Computed values

Formula & Space group & Case & Theory & Remark & Result & lab value \\
\hline
LaBr$_2$Cl & Pm & - & r2SCAN+D3(BJ)-ATM & - & Γ-point frequency of the computational cell's topmost phonon branch 217.9 cm^-1 & - \\
Ru$_2$LaSi$_2$ & I4/mmm & Sb atom occupying a Si lattice site, 25% Sb & LDA & - & average DOS within approximately ±0.4 eV of the Fermi level 0.486 states/eV per atom & - \\
Al$_2$Ga$_2$In$_4$Sb$_3$As$_5$ & Cm & - & PBE & - & formation energy from the elements -0.2 eV per atom & - \\
GaCuSSe & Cc & neutral S monovacancy, under +0.75% of biaxial strain in the (001) plane ({001} on the underlying tetragonal axes), 32-atom cell, from the pure elements & PBE & - & defect formation energy 2.5 eV & - \\
WTiGe$_2$Si$_2$(110) & F222 & 6.2 Å film & PBEsol & - & surface energy 2.1 J/m² & - \\
Pb$_2$W(0001) & P6$_2$22 & 10.2 Å film & PBE & - & mean NN distance 2.884 Å; film thickness measured between the outermost atomic centers 8.220 Å; minimum atomic pair distance r$_{min}$ 2.727 Å & - \\
TiHf$_3$N$_4$ & Pm$\bar{3}$m & Nb atom occupying a Ti lattice site, 1 in 4 & SCAN & doubtful: it includes the strain energy of another functional's geometry & substitution energy 1.7 eV & - \\
TaNbC2 & R-3m & (10-10) surface, 5.5 Å film & PBE & - & work function 4.2 eV & - \\
CuPt-ordered In$_2$SbAs(11$\bar{2}$0) & - & 9.1 Å film & PBE+D3(BJ) & doubtful: it includes the strain energy of another functional's geometry & surface energy 0.5 J/m² & - \\
Si$_5$C$_2$Ge$_3$(100) & I$\bar{4}$m2 & 3.6 Å film & r²SCAN & doubtful: the gap is so narrow that the bands may be crossed or inverted & calculated lowest direct band-gap energy E$_{dir}$ 0.651 eV & - \\
YAgPb & P-62m & (10-10) surface, 13.1 Å film & PBE & - & surface energy 1.0 J/m² & - \\
SnGe$_3$SSe$_3$ & R3m & two-dimensional (2D) nanosheet, 1 layer & r2SCAN+rVV10 & doubtful: it includes the strain energy of another functional's geometry & formation energy from the elements -0.2 eV per atom & - \\
PbSbO2Br & I4mm & neutral Pb-on-Sb antisite, 25-atom cell & PBE+D3(BJ) & - & calculated widest band gap in the vicinity of the Fermi level 2.118 eV; calculated HOMO-LUMO gap 0.000 eV & undoped PbSbO2Br (alloy, I4/mmm): band gap 2.67 eV (UV/Vis diffuse reflectance) \\
MgCdO2 & P4/mmm & - & PBE+D3(BJ) & - & calculated band gap 0.4 eV & - \\
Ni$_2$CoMn(110) & F$\bar{4}$3m & 7.9 Å film & PBEsol & - & mean NN distance 2.372 Å; film thickness measured between the outermost atomic centers 6.597 Å; minimum atomic pair distance r$_{min}$ 2.339 Å & - \\
InB$_3$P$_2$Sb$_2$ & Pm & Se atom occupying a Sb lattice site (3-fold site), 12.5% Se & PBE & - & average DOS within approximately ±0.4 eV of the Fermi level 0.251 states/eV per atom & - \\
2H-stannic sulfide & P$\bar{3}$m1 & neutral Sn antisite on the S site, under +1% of biaxial strain in the (0001) plane, 27-atom cell, Sn-rich & r2SCAN+D3(BJ) & doubtful: it includes the strain energy of another functional's geometry & defect formation energy 2.1 eV & - \\
SbVTe$_4$(100) & Pmn2$_1$ & 7.2 Å film & PBEsol & - & mean NN distance 2.614 Å; film thickness measured between the outermost atomic centers 8.687 Å; minimum atomic pair distance r$_{min}$ 2.423 Å & - \\
PbCsBr$_2$Cl & P4/mmm & - & PBE & - & mean atomic volume 42 A^3/atom & - \\
copper monoxide (CuO) & P4$_2$/mmc & (101) slab, 5.1 Å film & RPBE & - & average DOS within approximately ±0.2 eV of the Fermi level 0.756 states/eV per atom & - \\
Ag$_3$Mg & I4/mmm & Li atom occupying a Mg lattice site, 1 in 8 & LDA & - & average DOS within approximately ±0.4 eV of the Fermi level 0.275 states/eV per atom & - \\
NbLaBa$_2$O$_6$ & C2/m & - & SevenNet-l3i5+D3(BJ) (machine-learned potential) & - & formation energy from the elements -3.1 eV per atom & - \\
ZnBeS$_2$ & P$\bar{4}$m2 & - & PET-MAD-S 1.6 (machine-learned potential) & - & mean atomic volume 17 A^3/atom & - \\
Ge$_2$SSe & - & Al atom occupying a Ge lattice site (next to 2 S and 1 Se) in a sheet, 12.5% Al & HSE03 & doubtful & total magnetization of the cell 0.500 μ_B; highest spin moment of any atom 0.062 μ_B & - \\
hafnium zirconate (HfZrO$_4$) & Pc & - & PBE & - & mean atomic volume 11 A^3/atom & - \\
GeSiO4 & Pmn21 & (010) surface, 17.3 Å film & PBE+D3 & doubtful: it includes the strain energy of another functional's geometry & surface energy 1.0 J/m² & - \\
Al$_9$Mo$_2$TaTi$_4$ & Pmmm & - & r2SCAN+rVV10 & - & average DOS within approximately ±0.4 eV of the Fermi level 0.553 states/eV per atom & - \\
Zn$_2$NCl & P3m1 & - & r2SCAN+D3(BJ) & doubtful: it includes the strain energy of another functional's geometry & formation energy from the elements -0.4 eV per atom & - \\
Zn$_4$MgO$_5$ & R$\bar{3}$m & neutral Mg monovacancy, 40-atom cell & r²SCAN & - & total magnetization of the cell 2 μ_B; highest spin moment of any atom 0.144 μ_B & - \\
CaF2-type cobalt disilicide & - & - & LDA & - & average DOS within approximately ±0.4 eV of the Fermi level 0.371 states/eV per atom & - \\
ε-Ti2N & P42/mnm & (001) surface, 7.6 Å film & PBEsol & - & work function 2.6 eV & - \\
Co$_2$Rh(10$\bar{1}$0) & P$\bar{3}$m1 & 6.8 Å film & PBE & - & mean NN distance 2.438 Å; film thickness measured between the outermost atomic centers 5.517 Å; minimum atomic pair distance r$_{min}$ 2.344 Å & - \\